First-principles data

Q: What does GW (G₀W₀@HSE06) give for H<sub>2</sub>HgNCl [Pmma] (+1% uniaxial strain along [010], other dimensions held)?
A: The calculated smallest direct gap is 5.262 eV.

Task: estimate the PBEsol result for Sn<sub>2</sub>CdPb<sub>2</sub>S<sub>5</sub> [R-3m].
Answer: energy of formation -0.51 eV per atom

Q: What does r²SCAN0 give for scandium sesquiselenide (Sc<sub>2</sub>Se<sub>3</sub>) [Fddd]?
A: The calculated band gap is 2.21 eV.
Experiment gives it a band gap of 2.13 eV.

Q: What does PET-MAD-S 1.6 (machine-learned potential) give for Nb<sub>3</sub>Ta<sub>2</sub>HfC<sub>6</sub> [P4mm] (remark: without LO-TO splitting)?
A: The top optical phonon is 604 cm⁻¹.

Task: estimate the PET-OMat-S (machine-learned potential) result for TaTiGe<sub>2</sub> [Pmmm].
Answer: shear modulus (Hill average) 51.01 GPa, Young's modulus (Hill average) 136.1 GPa, Poisson's ratio (Hill average) 0.334, longitudinal speed of sound in a polycrystal 4.679 km/s, transverse speed of sound in a polycrystal 2.336 km/s and elastic Debye temperature 305.8 K

Task: estimate the PET-MAD-S 1.6+D3(BJ) (machine-learned potential) result for Ga8TeSe7 [P3m1] (+1.5% uniaxial strain along [11-20], other dimensions held) (remark: without LO-TO splitting).
Answer: top optical phonon 305 cm⁻¹

Q: What does PET-MAD-S 1.6 (machine-learned potential) give for barium zinc oxysulfide (BaZnOS) [P6<sub>3</sub>mc]?
A: The volume is 21.4 Å³ per atom.
In the lab, BaZnOS (Cmcm) shows a volume of 19.47 Å³/atom (240 K, diffraction).

Task: estimate the r2SCAN result for Fe<sub>6</sub>SiGe<sub>2</sub> [P-62m].
Answer: lowest optical phonon at the zone centre (negative if imaginary) 72.70 cm⁻¹

Q: What does MACE-MPA-0 (machine-learned potential) give for D022-GaMn<sub>3</sub> [I4/mmm]?
A: The volume is 12.6 Å³ per atom.

Task: estimate the HSE06 result for ordered Ba<sub>1.5</sub>Sr<sub>0.5</sub>Ag<sub>2</sub>Te<sub>3</sub> [Cm].
Answer: mean distance from the Te site to its first shell of neighbours 3.069 Å

Task: estimate the HISS+SOC result for HgCd<sub>2</sub>SeTe<sub>2</sub> [Imm2].
Answer: calculated band gap 0.89 eV

Q: What does PET-MAD-S 1.6 (machine-learned potential) give for CdBaOPo [P6<sub>3</sub>mc]?
A: The lowest optical phonon at the zone centre (negative if imaginary) is 33.20 cm⁻¹.

Q: What does r2SCAN give for ordered AlP<sub>0.375</sub>As<sub>0.5</sub>Sb<sub>0.125</sub> [Pm]?
A: The calculated smallest direct gap is 1.106 eV.

Task: estimate the PBEsol result for PdAuNiSn2 [P3m1].
Answer: elastic constant C33 204.0 GPa, elastic constant C44 20.69 GPa, Poisson's ratio (Hill average) 0.411, longitudinal speed of sound in a polycrystal 3.745 km/s, transverse speed of sound in a polycrystal 1.454 km/s and elastic Debye temperature 187.1 K

Task: estimate the SG4 result for LiZn2GaS4 [I-42m].
Answer: calculated band gap 2.48 eV

Task: estimate the r2SCAN result for CsCl-type InRh [Pm-3m] (-3% biaxial strain in the (001) plane).
Answer: lowest optical phonon at the zone centre (negative if imaginary) 169.9 cm⁻¹

Q: What does PBEsol give for GdYMn2Fe2Si4 [C222]?
A: The mean distance from Gd to its 16 nearest neighbours is 3.081 Å.

Task: estimate the PET-MAD-S 1.6 (machine-learned potential) result for InYAgNaI<sub>6</sub> [R3] (+2% biaxial strain in the (0001) plane).
Answer: volume 40.1 Å³ per atom

Q: What does GAM give for Be<sub>2</sub>GePbP<sub>4</sub> [I-4]?
A: The volume is 19.5 Å³ per atom.

Q: What does HSE12s give for InCuSiO<sub>4</sub> [Imma]?
A: The calculated smallest direct gap is 1.873 eV.

Task: estimate the SevenNet-l3i5 (machine-learned potential) result for CaHOBr [P63mc] (remark: without LO-TO splitting).
Answer: top optical phonon 3625 cm⁻¹

Task: estimate the PET-MAD-S 1.6 (machine-learned potential) result for Ru<sub>2</sub>ScGeP [I4mm] (remark: without LO-TO splitting).
Answer: top optical phonon 412 cm⁻¹

Task: estimate the PBEsol result for Ir<sub>2</sub>Ta<sub>2</sub>La [I4/mmm].
Answer: density of states within about 0.2 eV of the Fermi level 0.643 states/eV per atom, shear modulus (Hill average) 58.38 GPa, Young's modulus (Hill average) 157.0 GPa, elastic constant C11 264.0 GPa, elastic constant C12 136.5 GPa and elastic constant C13 125.9 GPa

Q: What does DD-RSH-CAM give for K<sub>2</sub>CsCl<sub>3</sub> [P-3m1]?
A: The calculated band gap is 8.66 eV.

Task: estimate the HSE06 result for wurtzite CdSe [P63mc] (+1% biaxial strain in the (10-10) plane, other dimensions held).
Answer: calculated smallest direct gap 1.500 eV
Measurements on unstrained CdSe (hexagonal, P63mc) find a band gap of 1.74 eV.

Task: estimate the AM05 result for ordered Mn<sub>3</sub>In<sub>0.5</sub>Ga<sub>0.5</sub>C [Fm-3m].
Answer: density of states within about 0.2 eV of the Fermi level 1.147 states/eV per atom, spin polarisation near the Fermi level -11.37 % and largest spin moment on one atom 2.638 μB

Q: What does HSE06 give for Pb<sub>4</sub>SrSe<sub>5</sub> [Immm]?
A: The density is 7.325 g/cm³, the mean distance to the nearest neighbour is 3.090 Å, the lattice constant a is 4.381 Å, the lattice constant b is 6.189 Å, the lattice constant c is 21.93 Å and the mean distance from the Pb site to its 6 nearest neighbours is 3.095 Å.

Q: What does LDA give for 2H-WS2 [P63/mmc] (-4.5% uniaxial strain along [1-100])?
A: The energy relative to the unstrained cell is 30.01 meV/atom and the uniaxial stress, positive in tension is -12.70 GPa.

Task: estimate the PET-OMat-S (machine-learned potential) result for CaSnP2 [I-42d].
Answer: lowest optical phonon at the zone centre (negative if imaginary) 89.02 cm⁻¹

Task: estimate the HSE12s result for Z phase (CrNbN).
Answer: lowest optical phonon at the zone centre (negative if imaginary) 149.3 cm⁻¹

Q: What does PBEsol give for ordered Sc<sub>2</sub>Se<sub>2</sub>Te<sub>0.5</sub>S<sub>0.5</sub> [C2/m]?
A: The volume is 24.0 Å³ per atom.

Q: What does PBEsol+SOC give for Co3Pt3Ni2 [Fmmm]?
A: The net moment is 1.00 μB per atom.